Simulation summary

compound; symmetry; theory; calculated electronic band gap Eg with SOC included [eV]; observed
silver telluride (Ag5Te4); P-1, no. 2; r²SCAN; 0.00; -
Ag5Si2Te7; Cc; r2SCAN+rVV10; 0.00; -
Zr3NiPtAuZn3; P-6, no. 174; r²SCAN; 0.00; -
potassium antimonide (K4Sb3); Cmcm, no. 63; r2SCAN+rVV10; 0.00; -
Y-Au-In compound Y3Au2In; P4/mmm, no. 123; r²SCAN; 0.00; -
Ta-Ru-Zn compound Ta3Ru4Zn; P4/mmm, no. 123; r²SCAN; 0.00; -
thallium lead iridium oxide (Tl2Pb2IrO6); P-1, no. 2; r²SCAN; 0.06; -
Ni6PtSb; Fm-3m; r²SCAN; 0.00; -
Nb-Fe-Pt compound Nb2Fe3Pt; P6_3/mmc, no. 194; r²SCAN; 0.00; -
La-Hf-In compound LaHfIn6; P4/mmm, no. 123; r²SCAN; 0.00; -
La-Ir-Sn compound LaIr3Sn2; P6/mmm, no. 191; r²SCAN; 0.00; -
CsV2TeO8; P-3, no. 147; r²SCAN; 0.00; -
Ba-Au-Zn compound Ba3Au3Zn; C2/m, no. 12; r²SCAN; 0.00; -
Ti-V-W compound TiV4W2; P1, no. 1; r²SCAN; 0.00; -
Zr-Pt compound ZrPt7; I4/mmm, no. 139; r²SCAN; 0.00; -
Mg-Pd-Au compound MgPd2Au5; Pbam, no. 55; r²SCAN; 0.00; -
Ta-Pd compound Ta2Pd; P4/nmm, no. 129; r²SCAN; 0.00; -
CoAsTe; Pmn21; r²SCAN; 0.00; -
Ba2GeSbSe5; Cmc2_1, no. 36; HSE; 0.00; -
yttrium gold germanide (YAuGe); P6_3mc, no. 186; HSE; 0.00; band gap = 0 eV (a metal, no gap)
Hf2WB6; P6/mmm; r²SCAN; 0.00; -
Ca-La-Pt compound CaLa3Pt3; R-3, no. 148; r²SCAN; 0.00; -
Mg-Ir compound MgIr; Pm-3m, no. 221; r²SCAN; 0.00; -
Sr8As5Te; I-4, no. 82; r2SCAN+rVV10; 0.00; -
yttrium rhodium iridium phosphide (Y2RhIr3P4); P-4m2, no. 115; r²SCAN; 0.00; -
Cr-Ir compound CrIr; Pnma, no. 62; r²SCAN; 0.00; -
zirconium gold germanide (Zr3Au4Ge4); Pm, no. 6; HSE; 0.00; -
Y-Pt-In compound Y2Pt2In; Cmmm, no. 65; r²SCAN; 0.00; -
Ba-Pd-Sn compound Ba2Pd2Sn; Fdd2, no. 43; HSE; 0.00; -
Sc-Hf-Co compound Sc2Hf2Co3; R-3m, no. 166; r²SCAN; 0.00; -
tin antimonide (Sn3Sb4); R-3m, no. 166; HSE; 0.00; -
Zn11AlSn; C2/m; r²SCAN; 0.00; -